Calculated properties

crystal & symmetry & system & theory & remark & result & experiment \\
\hline
Eu2RuSi3 & P6/mmm, #191 & - & PBE+U & - & largest atomic spin magnetic moment 6.700 μ_B & - \\
Sr3Fe2WO9 & P63/mmc, #194 & - & PBE+U & - & largest atomic spin magnetic moment 4.260 μ_B & - \\
Fe5BiO8 & R-3m, #166 & - & r2SCAN & - & largest atomic spin magnetic moment 3.930 μ_B & - \\
Sr5Co2MnO10 & Cm, #8 & - & PBE+U & - & largest atomic spin magnetic moment 3.590 μ_B & - \\
Ce2YScO6 & P3m1, #156 & +3% shear strain between [0001] and [1-100] & PBEsol & - & largest atomic spin magnetic moment 0.887 μ_B; energy difference ΔE with respect to the unstrained lattice 2.720 meV per atom; stress in shear 2.196 GPa & - \\
Eu2Ru2Al & Cmce, #64 & - & PBE+U & - & largest atomic spin magnetic moment 6.740 μ_B & - \\
MnCu2V2O8 & P-1, #2 & - & r2SCAN & - & largest atomic spin magnetic moment 4.380 μ_B & - \\
MnMoN2 & P-6m2, #187 & at 12 GPa & HSEsol & - & largest atomic spin magnetic moment 2.917 μ_B & - \\
V13Fe8Al9 & R3m, #160 & - & PBE & - & largest atomic spin magnetic moment 0.480 μ_B & - \\
Sr2CoVO6 & P4/mmm, #123 & at 4 GPa & LDA & doubtful & largest atomic spin magnetic moment 1.417 μ_B & - \\
Mn5O8 & C2/m, #12 & - & r2SCAN & - & largest atomic spin magnetic moment 4.191 μ_B & ordered moment = 3.8 μB (for Mn, give or take 0.2, the largest of three sites, at 9 K, by neutron diffraction, on a powder) \\
PbCaFeBiO6 & F-43m, #216 & - & AM05+U & - & largest atomic spin magnetic moment 3.532 μ_B & - \\
Ba2La2MnO6 & I4/mmm, #139 & -1.5% uniaxial strain along [110], other dimensions held & PW91 & - & largest atomic spin magnetic moment 3.586 μ_B & - \\
HfVO4 & P-4m2, #115 & on the lattice of HfSnO4 & PBEsol & - & largest atomic spin magnetic moment 1.045 μ_B & - \\
CaMnF4 & I4/mcm, #140 & - & PBE & - & largest atomic spin magnetic moment 4.931 μ_B & - \\
BaFeVF7 & C2, #5 & - & r2SCAN & - & largest atomic spin magnetic moment 3.780 μ_B & - \\